[PET-MAD-S 1.6 (machine-learned potential)] CaAlGaSe4 (I-4) (remark: without LO-TO splitting): highest Γ-point phonon frequency = 363 cm-1
[PBE+D3] NaCl (Fm-3m), at the lattice parameters of NaBr (remark: without LO-TO splitting): highest Γ-point phonon frequency = 81 cm-1; vs experiment: NaCl (Fm-3m): highest zone-centre phonon 164 cm⁻¹ (film, far-infrared transmission)
[PET-OMat-S (machine-learned potential)] InGaSb2 (P3m1), (0001) biaxial strain, ε = -1% (remark: without LO-TO splitting): highest Γ-point phonon frequency = 196 cm-1
[PBE+D3(BJ)] ZrS2 (P-3m1), at the lattice parameters of TiS2 (remark: without LO-TO splitting): highest Γ-point phonon frequency = 382 cm-1; vs experiment: unstrained ZrS2 (1T trigonal (phase I), P-3m1): highest zone-centre phonon 332.7 cm⁻¹ (powder, Raman scattering)
[PET-MAD-S 1.6 (machine-learned potential)] CsTlHfF6 (P3m1) (remark: without LO-TO splitting): highest Γ-point phonon frequency = 568 cm-1
[PET-MAD-S 1.6 (machine-learned potential)] Ti3AlN (Pm-3m), 6 GPa (remark: without LO-TO splitting): highest Γ-point phonon frequency = 705 cm-1
[GFN1-xTB (tight binding)] cubic AlP, -4.5% [110] uniaxial strain (remark: without LO-TO splitting): highest Γ-point phonon frequency = 392 cm-1; vs experiment: unstrained AlP (zincblende, F-43m): zone-centre TO phonon 439.4 cm⁻¹ (single crystal)
[PET-OMat-S (machine-learned potential)] BaB6 (Pm-3m) (remark: without LO-TO splitting): highest Γ-point phonon frequency = 1077 cm-1
[SevenNet-l3i5 (machine-learned potential)] Ba2HfSnSe6 (P-3m1) (remark: without LO-TO splitting): highest Γ-point phonon frequency = 210 cm-1
[MACE-MPA-0 (machine-learned potential)] FeIr3Ni2Si3 (P3m1) (remark: without LO-TO splitting): highest Γ-point phonon frequency = 378 cm-1
[PBEsol] Mg2Zn2SSe3 (P3m1), +1% biaxial strain in the (0001) plane, other dimensions held (remark: without LO-TO splitting): highest Γ-point phonon frequency = 331 cm-1
[PET-OMat-S (machine-learned potential)] CeAl4 (I4/mmm) (remark: without LO-TO splitting): highest Γ-point phonon frequency = 388 cm-1
[PBE] CaCN2 (R-3m), -1.2% [11-20] uniaxial strain (remark: without LO-TO splitting): highest Γ-point phonon frequency = 2053 cm-1; vs experiment: unstrained CaCN2 (R-3m): highest zone-centre phonon 2031 cm⁻¹ (powder, IR absorption)
[PBEsol] α-Pt2Si (remark: without LO-TO splitting): highest Γ-point phonon frequency = 344 cm-1
[PBEsol] LT-TiPtGe (remark: without LO-TO splitting): highest Γ-point phonon frequency = 249 cm-1
[GFN1-xTB (tight binding)] Ga4P3As (P-4m2), at the lattice parameters of In4P3As (remark: without LO-TO splitting): highest Γ-point phonon frequency = 268 cm-1